Calculated properties

the TiMo₂(110) surface [I4/mmm] (film thickness 6.6 Å) was studied in HSE06, where its electron work function equals 4.7 eV.
Within HSE06, Cd₂HgTe₃ [P3m1] is found to have a computed widest DOS gap near the Fermi level EF of 0.772 eV and a computed gap between the highest occupied and lowest unoccupied levels of 0.772 eV.
Within PBEsol, the tetragonal GeP(110) surface [I4mm] (film thickness 5.0 Å) is found to have a specific surface energy of 0.5 J/m^2.
Within HSE06, the (10-10) surface of Rh2Ga2Ge [P-3m1] (3.6 Å film) (remark: doubtful) is found to have an electron work function of 4.4 eV.
An indium atom occupying a lead lattice site in PbNbO₃ [Pm3̄m] (25% In-doped) was studied in rSCAN, where its density of electronic states g(E) within roughly 0.4 eV on either side of the Fermi level equals 0.280 states/eV per atom.
Within mBEEF, a germanium atom occupying a gallium lattice site (site 3 of 4) in Ga₄Al₃N₅P₂ [Cm] (site fraction 1/8) (remark: doubtful: it includes the strain energy of another functional's geometry) is found to have a substitutional energy of 2.2 eV.
Within r2SCAN, SmScSi [I4/mmm] is found to have a computed VBM–CBM gap of 0.0 eV.
Within r2SCAN, the Hg₃STe₂(100) surface [I4̄m2] (film thickness 8.9 Å) is found to have a specific surface energy of 0.1 J/m^2.
A hafnium atom occupying a zirconium lattice site in Zr₂AgSe₄ [I4₁/amd] (site fraction 1/8) was studied in r2SCAN, where its lattice parameter a equals 7.914 Å, its lattice parameter c equals 11.23 Å, its ⟨d⟩ from the doped site to its 6 NNs equals 2.687 Å and its ΔV/V (per-atom volumes) equals -0.228 %.
The (100) surface of TaAlB [Cmcm] (6.6 Å film) was studied in HISS, where its density of electronic states g(E) within roughly 0.2 eV on either side of the Fermi level equals 0.424 states/eV per atom.
A chlorine atom occupying a selenium lattice site (site 1 of 3) in ordered Hg₀.₂₅Zn₀.₇₅Se [Pmn2₁] (site fraction 1/16) was studied in HSE06, where its computed widest DOS gap near the Fermi level EF equals 1.440 eV and its computed gap between the highest occupied and lowest unoccupied levels equals 0.000 eV.
the Sn₅S₆(010) surface [C2/m] (film thickness 5.6 Å) was studied in BEEF-vdW, where its specific surface energy equals 0.6 J/m^2.
Ta₂W₃S₁₀ [Cm] was studied in r2SCAN+D3(BJ), where its computed VBM–CBM gap equals 0.0 eV.
Within MS1, LaLu3Al4O12 [Im-3m] is found to have a computed VBM–CBM gap of 3.6 eV.
Y₂Cr₂CSi₂ [C2/m] was studied in SevenNet-0 (machine-learned potential), where its Hill-averaged shear modulus GH equals 44.14 GPa, its aggregate Young's modulus Y (VRH) equals 117.8 GPa, its Hill-averaged Poisson ratio equals 0.335, its polycrystalline longitudinal sound velocity equals 5.950 km/s, its S-wave velocity of the polycrystalline material equals 2.964 km/s and its ΘD (elastic) equals 388.7 K.
Within rVV10, Bi₃InSb₂Te₉ [Cm] is found to have an E_form of -0.2 eV/atom.
the Cr₂AlC(112̄0) surface [R3̄m] (film thickness 7.0 Å) was studied in r2SCAN, where its electron work function equals 4.2 eV.
the ScMoB₂(010) surface [Amm2] (film thickness 9.7 Å) was studied in r2SCAN, where its density of electronic states g(E) within roughly 0.2 eV on either side of the Fermi level equals 0.614 states/eV per atom.
the GaO(010) surface [Immm] (film thickness 7.9 Å) was studied in HISS, where its computed minimum direct band gap equals 3.895 eV.
Within HSE06, the Pt₂Sn₃(101̄1) surface [R3̄c] (film thickness 11.1 Å) (remark: doubtful) is found to have a density of electronic states g(E) within roughly 0.2 eV on either side of the Fermi level of 0.418 states/eV per atom.
Within HSE06, the AgCuZn₂(100) surface [I4̄m2] (film thickness 3.7 Å) (remark: doubtful) is found to have a density of electronic states g(E) within roughly 0.2 eV on either side of the Fermi level of 0.392 states/eV per atom.
InCrO3 [R-3] was studied in DD-r2SCANH, where its computed widest DOS gap near the Fermi level EF equals 3.807 eV, its computed gap between the highest occupied and lowest unoccupied levels equals 3.807 eV and its highest spin moment of any atom equals 2.901 μB. When InCrO3 (Pnma) is measured, the ordered moment is 2.5 μB (for Cr, 1.5 K, neutron powder diffraction).
Within PBEsol, the neutral oxygen vacancy (site 3 of 3) in Ag₂P₂O₇ [C2/m] (vs. pure elements, 33 atoms/cell) is found to have a formation energy of 2.5 eV.
Within r2SCAN, an oxygen atom occupying a fluorine lattice site (2-fold site) in In₂AlF₆ [C2/m] (4.17% O-doped) is found to have a ΔV/V (per-atom volumes) of 6.375 %.
Within r2SCAN, LaCu₂Sb₂ [Cmme] is found to have a density of electronic states g(E) within roughly 0.4 eV on either side of the Fermi level of 0.272 states/eV per atom.
Within r2SCAN, a neutral tungsten antisite on the molybdenum site in NbWMo₂Si₈ [I4/mmm] (24-atom host supercell) is found to have a density of electronic states g(E) within roughly 0.4 eV on either side of the Fermi level of 0.217 states/eV per atom.
The neutral carbon vacancy in Ge₅Si₂C [Cmm2] (32-atom host supercell) was studied in PBEsol (remark: doubtful: a label or description may not fit the structure that was computed), where its density of electronic states g(E) within roughly 0.4 eV on either side of the Fermi level equals 0.223 states/eV per atom.
Within PBEsol, a lead atom occupying an arsenic lattice site (site 3 of 3) in Ca₂TiNi₃As₄ [C222] (site fraction 1/12) (remark: doubtful: the average over energy may be far from the value at the Fermi level itself, and can even change the other way) is found to have a density of electronic states g(E) within roughly 0.4 eV on either side of the Fermi level of 0.488 states/eV per atom.
the GaAl₄As₂Sb₃(010) surface [Cm] (film thickness 4.2 Å) was studied in LDA, where its ionization potential equals 5.3 eV.
Within r2SCAN-L, a sulfur atom occupying a selenium lattice site (6-fold site) in a sheet of Bi₂Se₂Te (site fraction 1/14) (remark: doubtful) is found to have a CBM depth below vacuum of 4.5 eV.
The neutral nickel vacancy in Pd₂NiZn [P4/mmm] (vs. pure elements, 32 atoms/cell) was studied in r2SCAN (remark: doubtful), where its formation energy equals 0.1 eV.
Within r2SCAN, an oxygen atom occupying a nitrogen lattice site (next to 3 Mg, 2 Ta and 1 Ti) in Mg₄Ta₃TiN₈ [R3̄m] (site fraction 1/16) is found to have a density of electronic states g(E) within roughly 0.4 eV on either side of the Fermi level of 0.282 states/eV per atom.